DFT results

According to DFT-HSE06, Sr₈Al₁₂SnO₂₄ (Pm3̄m) has a computed min. direct gap of 1.58 eV and a bandgap calculated with spin–orbit coupling (SOC) of 1.48 eV.
At the DFT-HSE06 level, RaCd₂As₂ (Pnma) shows a computed min. direct gap of 0.51 eV.
At the r2SCANh level, Th₃AsN₃ (P4₂/mnm) shows a computed min. direct gap of 1.79 eV, a bandgap calculated with spin–orbit coupling (SOC) of 1.75 eV, a D_calc of 9.31 g/cm3 and a ΔE vs. competing phases of -13 meV/atom.
According to DFT-HSE06, Hf3Zr3O10Se2 (Pc) has a computed min. direct gap of 2.39 eV.
In experiments on CaTe (Fm-3m), the optical gap is 4.1 eV. At the DFT-HSE06 level, calcium telluride (CaTe) (P6₃/mmc) shows a computed min. direct gap of 3.36 eV and a bandgap calculated with spin–orbit coupling (SOC) of 2.06 eV.
According to DFT-HSE06, In2SiO5 (P-1) has a computed min. direct gap of 4.19 eV and a bandgap calculated with spin–orbit coupling (SOC) of 4.11 eV.
According to DFT-HSE06, HgSi₆O₁₂ (Cmc2₁) has a computed min. direct gap of 3.91 eV and a bandgap calculated with spin–orbit coupling (SOC) of 3.77 eV.
At the r2SCAN+rVV10 level, LiTlZn2O4 (Pmn21) shows a computed min. direct gap of 0.75 eV.
Experimentally, CuWO4 (P-1) has a density of 7.5 g/cm³ (298 K). At the DFT-HSE06 level, triclinic copper tungstate (P1̄) shows a computed min. direct gap of 3.67 eV, a D_calc of 7.56 g/cm3 and a ΔE vs. competing phases of -10 meV/atom.
According to DFT-HSE06, ScAl(BO₃)₂ (R3̄) has a computed min. direct gap of 6.76 eV, a D_calc of 3.53 g/cm3 and a ΔE vs. competing phases of 14 meV/atom.
According to DFT-HSE06, Ge₂Si₁₁ (Pnma) has a computed min. direct gap of 1.26 eV, a bandgap calculated with spin–orbit coupling (SOC) of 1.25 eV, a D_calc of 2.80 g/cm3 and a ΔE vs. competing phases of 24 meV/atom.
In the lab, AgAlS2 (I-42d) shows a band gap of 3.13 eV (chalcopyrite). According to r2SCAN+rVV10, chalcopyrite silver aluminium sulfide (I4̄2d) has a computed min. direct gap of 2.50 eV.
According to DFT-HSE06, Gd₄NiHf₂O₁₂ (P1) has a computed min. direct gap of 2.64 eV.
At the DFT-HSE06 level, ordered GeTe₀.₂₅Se₀.₇₅ (R3m) shows a computed min. direct gap of 0.39 eV.
According to DFT-HSE06, zinc titanium nitride (ZnTiN₂) (P4̄m2) has a computed min. direct gap of 4.02 eV.
According to DFT-HSE06, Ac3Si6N11 (P4bm) has a computed min. direct gap of 4.62 eV and a bandgap calculated with spin–orbit coupling (SOC) of 4.57 eV.
In the lab, AgInTe2 (I-42d) shows a smallest direct gap of 1.12 eV (300 K, absorption). At the DFT-HSE06 level, silver indium telluride (AgInTe₂) (P4̄m2) shows a computed min. direct gap of 0.69 eV.
At the DFT-HSE06 level, Y₂Sn₃Te₆ (C2/m) shows a computed min. direct gap of 1.31 eV and a bandgap calculated with spin–orbit coupling (SOC) of 1.03 eV.
According to DFT-r2SCAN, KBaHO (P4/nmm) has a computed min. direct gap of 3.14 eV and a bandgap calculated with spin–orbit coupling (SOC) of 2.89 eV.
According to DFT-HSE06, Na₂LiTlP₂O₇ (C222₁) has a computed min. direct gap of 5.54 eV.
According to DFT-HSE06, Ga₂Se₅ (C2) has a computed min. direct gap of 2.43 eV and a bandgap calculated with spin–orbit coupling (SOC) of 2.09 eV.
At the DFT-HSE06 level, LiAsTeO₆ (P4₂nm) shows a computed min. direct gap of 2.74 eV and a bandgap calculated with spin–orbit coupling (SOC) of 2.74 eV.
At the DFT-HSE06 level, Be3Hf2O7 (P-421m) shows a computed min. direct gap of 5.60 eV.
At the DFT-HSE06 level, Si₃Te₂O₁₂ (R3̄) shows a computed min. direct gap of 4.97 eV, a bandgap calculated with spin–orbit coupling (SOC) of 4.98 eV, a D_calc of 3.89 g/cm3 and a ΔE vs. competing phases of 32 meV/atom.
At the DFT-HSE06 level, HgMo₄S₈ (Cmc2₁) shows a computed min. direct gap of 1.12 eV and a bandgap calculated with spin–orbit coupling (SOC) of 1.10 eV.
According to DFT-HSE06, Ba2Sr4C9 (C2/m) has a computed min. direct gap of 0.90 eV and a bandgap calculated with spin–orbit coupling (SOC) of 0.90 eV.
At the DFT-HSE06 level, AgAl₃V₂O₁₀ (R3̄m) shows a computed min. direct gap of 4.41 eV.
According to DFT-HSE06, BSCl (P3m1) has a computed min. direct gap of 4.60 eV.
At the DFT-HSE06 level, Li2BiSbS4 (Pmn21) shows a computed min. direct gap of 2.35 eV.
According to DFT-HSE06, NaAlSiO4 (I-4) has a computed min. direct gap of 6.77 eV.
According to r2SCAN+U, tetragonal zircon BVO (I4₁/amd) has a computed min. direct gap of 2.91 eV.
According to DFT-HSE06, ZnPt₃O₇ (R3̄) has a computed min. direct gap of 3.20 eV.